{"compound": "ordered Ge1.5Si1.5N4", "space_group": "No. 5", "method": "DFT (LDA)", "a-axis lattice constant [Å]": 9.305, "length of lattice vector b [Å]": 6.595, "c-axis length [Å]": 6.533, "crystal density [g cm⁻³]": 4.807, "average distance from each atom to its closest neighbor [Å]": 1.752, "β (conventional cell) [°]": 134.5}
{"compound": "ordered Ge0.25Si0.75", "space_group": "No. 10", "system": "aluminum substitutional on silicon (next to 1 Ge and 3 Si), 1 out of 24", "method": "DFT-r2SCAN", "a-axis lattice constant [Å]": 6.742, "length of lattice vector b [Å]": 3.896, "c-axis length [Å]": 6.750, "average distance from the dopant site to its 4 nearest neighbors [Å]": 2.436, "volume change per atom [%]": 0.811}
{"compound": "ordered GeS0.75Se1.25", "space_group": "No. 5", "method": "DFT-PBE", "a-axis lattice constant [Å]": 11.24, "length of lattice vector b [Å]": 5.926, "c-axis length [Å]": 11.11, "crystal density [g cm⁻³]": 3.874, "average distance from each atom to its closest neighbor [Å]": 2.320, "β (conventional cell) [°]": 115.1}
{"compound": "CaMg3H8", "space_group": "Immm", "method": "DFT-r2SCAN", "a-axis lattice constant [Å]": 6.343, "length of lattice vector b [Å]": 6.377, "c-axis length [Å]": 6.709}
{"compound": "sillimanite (Al2SiO5)", "space_group": "Pnma", "system": "Cd substituting for Al (6-fold site), 1 in 8", "method": "DFT-r2SCAN", "a-axis lattice constant [Å]": 7.835, "length of lattice vector b [Å]": 5.867, "c-axis length [Å]": 7.604, "average distance from the dopant site to its 6 nearest neighbors [Å]": 2.167, "volume change per atom [%]": 5.355}
{"compound": "Y2Sc3N5", "space_group": "No. 12", "system": "titanium substitutional on scandium (site 1 of 2), 1 out of 9", "method": "DFT-PBEsol", "a-axis lattice constant [Å]": 10.81, "length of lattice vector b [Å]": 3.263, "c-axis length [Å]": 8.014, "average distance from the dopant site to its 6 nearest neighbors [Å]": 2.197, "volume change per atom [%]": -1.512}
{"compound": "malayaite (CaSnSiO5)", "method": "DFT-PBE", "a-axis lattice constant [Å]": 6.799, "length of lattice vector b [Å]": 8.996, "c-axis length [Å]": 7.267, "measured": "a = 6.668 Å (X-ray diffraction, on the paper's own axes)"}
{"compound": "CdZnSSe", "space_group": "R3m", "system": "Br substituting for S, 14.3% Br", "method": "DFT-PBEsol", "a-axis lattice constant [Å]": 4.086, "c-axis length [Å]": 20.12, "average distance from the dopant site to its 4 nearest neighbors [Å]": 2.766, "volume change per atom [%]": 3.103}
{"compound": "La4BiSb", "space_group": "No. 107", "system": "tin substitutional on antimony, 1 out of 5", "method": "DFT-PBE", "a-axis lattice constant [Å]": 4.697, "c-axis length [Å]": 18.40, "average distance from the dopant site to its 9 nearest neighbors [Å]": 3.403, "volume change per atom [%]": 0.417}
{"compound": "WMo3N4", "space_group": "P-6m2", "system": "O substituting for N (next to 3 Mo and 3 W), 25% O", "method": "DFT-PBEsol", "a-axis lattice constant [Å]": 2.828, "average distance from the dopant site to its 6 nearest neighbors [Å]": 2.399}
{"compound": "NbW3", "space_group": "No. 65", "method": "DFT-PBEsol", "a-axis lattice constant [Å]": 3.174, "length of lattice vector b [Å]": 4.489, "c-axis length [Å]": 9.015, "crystal density [g cm⁻³]": 16.66, "average distance from each atom to its closest neighbor [Å]": 2.726, "shortest interatomic distance d_min [Å]": 2.718}
{"compound": "InGa2N3", "space_group": "No. 36", "method": "DFT-PBEsol", "a-axis lattice constant [Å]": 9.903, "length of lattice vector b [Å]": 5.712, "c-axis length [Å]": 5.335, "crystal density [g cm⁻³]": 6.521, "average distance from each atom to its closest neighbor [Å]": 1.982, "shortest interatomic distance d_min [Å]": 1.949}
{"compound": "BaSrNb2O6", "space_group": "P4/mmm", "method": "DFT-PBE", "a-axis lattice constant [Å]": 4.097, "c-axis length [Å]": 8.169}
{"compound": "ordered GaTe0.25Se0.5S0.25", "space_group": "No. 156", "method": "r2SCAN+D3(BJ)", "a-axis lattice constant [Å]": 3.797, "c-axis length [Å]": 16.19}
{"compound": "ordered Hg0.5Zn0.5S0.5Te0.5", "space_group": "No. 156", "system": "silver substitutional on mercury (next to 4 S), 1 out of 8", "method": "DFT-PBEsol", "a-axis lattice constant [Å]": 4.202, "c-axis length [Å]": 13.79, "average distance from the dopant site to its 4 nearest neighbors [Å]": 2.495, "volume change per atom [%]": -1.145}
{"compound": "B3N2P", "space_group": "No. 156", "method": "DFT-PBEsol", "a-axis lattice constant [Å]": 2.763, "c-axis length [Å]": 6.936}